Computed values

PBE run on Sn2GeSi3N8 in No. 6 finished: V/N = 12.8 Å³ per atom
MACE-MPA-0 (machine-learned potential) run on Li5PCl2 in No. 10 finished: V/N = 18.5 Å³ per atom
PBEsol run on RuCoSi4 in No. 12 finished: V/N = 13.4 Å³ per atom
PBE run on TiAl2 in No. 65 finished: V/N = 16.0 Å³ per atom; vs experiment: volume = 16.09 Å³/atom (diffraction)
WC run on Co4HfZrSi4 in No. 65 finished: V/N = 13.2 Å³ per atom
PET-OMat-S (machine-learned potential) run on PtNiGeSi in No. 11 finished: V/N = 14.7 Å³ per atom
PBE run on Cd3ZnTe4 in P-43m finished: V/N = 34.5 Å³ per atom
PBEsol run on TiWCP in No. 160 finished: V/N = 12.4 Å³ per atom
SevenNet-0 (machine-learned potential) run on 4H hexagonal silver finished: V/N = 18.1 Å³ per atom; vs experiment: volume = 18.04 Å³/atom (diffraction)
PBEsol run on TaNb2WO8 in P-1 finished: V/N = 11.5 Å³ per atom
PET-OMat-S (machine-learned potential) run on ordered FeSn0.25Si0.75 in No. 146 finished: V/N = 12.4 Å³ per atom
r²SCAN run on Ca3GeS in No. 74 finished: V/N = 28.4 Å³ per atom
PBEsol run on ordered Sn0.5Ge2.5N4 in No. 6 finished: V/N = 13.0 Å³ per atom
MACE-MPA-0 (machine-learned potential) run on MnFeTi4O8 in No. 216 finished: V/N = 11.7 Å³ per atom
PBE run on zinc-blende copper(I) bromide finished: V/N = 23.4 Å³ per atom; vs experiment: volume = 23.03 Å³/atom (diffraction)
PBE run on CsRbSb4S8 in No. 1 finished: V/N = 30.9 Å³ per atom
PBE run on Y4P2Se3 in No. 215 finished: V/N = 32.1 Å³ per atom
PBE+D3(BJ) run on Sn2Pt2S7Se in No. 8 finished: V/N = 21.0 Å³ per atom
MACE-MPA-0 (machine-learned potential) run on MnFeNi2 in No. 119 finished: V/N = 11.6 Å³ per atom
PBE run on WC-type tantalum carbide in No. 187 finished: V/N = 11.6 Å³ per atom; vs experiment: TaC (Fm-3m): volume = 11.04 Å³/atom (diffraction)
PBE+D3(BJ) run on ordered Hf0.6Zr0.4S2 in No. 12 finished: V/N = 21.7 Å³ per atom
r²SCAN+D3(BJ) run on ordered Ga0.5Al0.5Te in No. 156 finished: V/N = 30.8 Å³ per atom
SevenNet-0 (machine-learned potential) run on BaCuF4 in No. 36 finished: V/N = 15.1 Å³ per atom; vs experiment: volume = 14.46 Å³/atom (diffraction)
MACE-MPA-0 (machine-learned potential) run on TiAlO3 in No. 161 finished: V/N = 9.6 Å³ per atom
PBE run on ZnCdMn4S8 in F-43m finished: V/N = 17.6 Å³ per atom
revPBE+D3(BJ) run on Al2NAs in No. 115 finished: V/N = 15.2 Å³ per atom
r²SCAN run on Na4Ta3SbO12 in No. 2 finished: V/N = 11.6 Å³ per atom
PBEsol run on MgZnHfSnO6 in No. 146 finished: V/N = 11.3 Å³ per atom
MACE-MPA-0 (machine-learned potential) run on Ta2AsPO10 in No. 5 finished: V/N = 14.1 Å³ per atom
SevenNet-0+D3(BJ) (machine-learned potential) run on ordered Sn0.5Ge0.5O2 in No. 88 finished: V/N = 10.6 Å³ per atom
PBEsol run on Li2BiNbO6 in No. 12 finished: V/N = 12.8 Å³ per atom
SevenNet-0 (machine-learned potential) run on HfZrSO3 in No. 38 finished: V/N = 15.1 Å³ per atom